Calculated properties

Crystal	Symmetry	System	experiment	Functional	Remark	Result
BiRuO₃ (bismuth ruthenium oxide)	R3c	[0001] axis strained by +1.5%, remaining dimensions unchanged	-	SevenNet-l3i5 (machine-learned potential)	-	strain-induced change in total energy 1.133 meV atom⁻¹; uniaxial stress (+ tensile, − compressive) 1.887 GPa
SrSn₂As₂ (strontium tin arsenide)	R3̄m	(0001)-plane biaxial strain: +1.6%	-	PBEsol	-	minimum optical phonon frequency ω_min at the Γ point (imaginary modes negative) 63.60 cm⁻¹
ZrTi₅C₂N₂	C2	-	-	PBEsol	-	near-Fermi-level density of states (DOS, window half-width ≈ 0.2 eV) 0.757 states/eV per atom
Ni₄GeSi₃	R3	(101̄0)-plane biaxial strain: +1.5%	-	LDA	-	near-Fermi-level density of states (DOS, window half-width ≈ 0.2 eV) 0.372 states/eV per atom
ZrTa₅C₆ (zirconium tantalum carbide)	P2/m	-	-	PBEsol	-	heat of formation -0.7 eV atom⁻¹
open-framework Si (Si24)	-	(001)-plane biaxial strain: -2.25%	unstrained Si (Fd-3m): volume 20.02 Å³/atom (298 K, diffraction)	LDA	-	cell volume per atom 20 Å3/atom
PdNiAs (palladium nickel arsenide)	P6̄2m	-	-	AM05	-	near-Fermi-level density of states (DOS, window half-width ≈ 0.2 eV) 0.646 states/eV per atom
MoTe₂ (molybdenum telluride)	-	2D sheet, -1% equibiaxial in-plane strain	-	r²SCAN	without LO-TO splitting	top zone-centre optical mode 294 cm⁻¹
α-domeykite (Cu₃As)	-	-1.5% uniaxial strain parallel to [001]	unstrained Cu3As (cubic, I-43d): density 8 g/cm³	LDA	-	theoretical density 8.480 g/cc; average nearest-neighbor distance 2.373 Å; shortest As nearest-neighbour distance 2.370 Å; longest As bond length in the first coordination shell 2.546 Å; mean lateral strain ε_lat 0.575 %
orthorhombic perovskite CsPbCl₃	-	constrained to the CsPbBr₃ lattice	-	HSE06@PBE	-	theoretical smallest direct gap 4.442 eV
Si₃Ge₂Sn	P3m1	-	-	B3LYP	-	theoretical bandgap 1.4 eV
GaAlN₂ (gallium aluminum nitride)	P3m1	(0001)-plane biaxial strain: +1.5%	-	MACE-MPA-0+D3(BJ) (machine-learned potential)	-	cell volume per atom 11 Å3/atom
GeSiO₄	Cmmm	-	-	LDA	-	theoretical bandgap 3.2 eV
HfCoNiSi₂ (hafnium cobalt nickel silicide)	I4̄m2	+3.6% (110) biaxial strain, out-of-plane dimension fixed	-	RPBE	-	magnetic moment per atom 0.2 μB/atom
Te₂MoO₉	Cmmm	-	-	PBEsol	doubtful	theoretical bandgap 0.2 eV
monoclinic NiP₂	-	(100)-plane biaxial strain: -1.6%	unstrained NiP2 (C2/c): volume 14.59 Å³/atom (diffraction)	MACE-MPA-0+D3(BJ) (machine-learned potential)	-	cell volume per atom 14 Å3/atom
Fe₃CoNi intermetallic	Fmm2	-	-	MEAM (force field)	-	compression modulus 189 GPa
GeSiCSn	P3m1	-	-	r²SCAN	-	cell volume per atom 19 Å3/atom
zinc-blende AlP	F-43m	+1.6% uniaxial strain along [110]	unstrained AlP (F-43m): static permittivity 9.8 (compilation)	PBEsol	-	ε(0) 11
WMoS4	R3m	+3% uniaxial strain along [11-20]	-	vdW-DF-C09	-	directionally averaged hole effective mass (harmonic mean) 0.584 m₀
AlGaAsP	Pmm2	(010)-plane biaxial strain: +2.4%	-	r²SCAN	-	cell volume per atom 22 Å3/atom
HgZn2SeTe2	P3m1	-1.2% biaxial strain in the (0001) plane	-	PBEsol	-	cell volume per atom 28 Å3/atom
CrCl₃ (chromium chloride)	-	2D sheet, constrained to the CrBr₃ lattice	-	LDA	-	maximum site-projected spin moment 3.129 Bohr magnetons
LaBiAl₂O₆ (lanthanum bismuth aluminum oxide)	I4̄2m	(001)-plane biaxial strain: +3.6%	-	r²SCAN	-	ε_⊥ (normal to the (001) plane) -2.733 %
GaAl₃N₄ (gallium aluminum nitride)	P4̄3m	-	-	LDA	-	cell volume per atom 10 Å3/atom
SrGa2	P6/mmm	+0.8% uniaxial strain along [1-100]	-	PBEsol	without LO-TO splitting	top zone-centre optical mode 224 cm⁻¹
LiI	P63mc	+2.4% biaxial strain in the (0001) plane	LiI (Fm-3m): highest zone-centre phonon 144 cm⁻¹ (film, far-infrared transmission)	PBE	without LO-TO splitting	top zone-centre optical mode 281 cm⁻¹
Na₂La₂SbCl₅	I4/mmm	at 2 gigapascals	-	SevenNet-l3i5+D3(BJ) (machine-learned potential)	-	cell volume per atom 31 Å3/atom
Ga₃PAs₂	I4̄m2	constrained to the Al₃PAs₂ lattice	-	PBE	-	average nearest-neighbor distance 2.439 Å; mean Ga-site bond distance (CN = 4) 2.449 Å
Cu₇Ni intermetallic	Fm3̄m	(001)-plane biaxial strain: -2.4%	-	PBEsol	-	theoretical density 9.495 g/cc; average nearest-neighbor distance 2.451 Å; shortest Ni nearest-neighbour distance 2.451 Å; longest Ni bond length in the first coordination shell 2.522 Å; ε_⊥ (normal to the (001) plane) 3.244 %
BAl3As4	Amm2	-	-	HSE06@PBE	-	theoretical smallest direct gap 1.146 eV
SnSi₃Ge₄	Amm2	at 3 gigapascals	-	GFN1-xTB (tight binding)	-	cell volume per atom 23 Å3/atom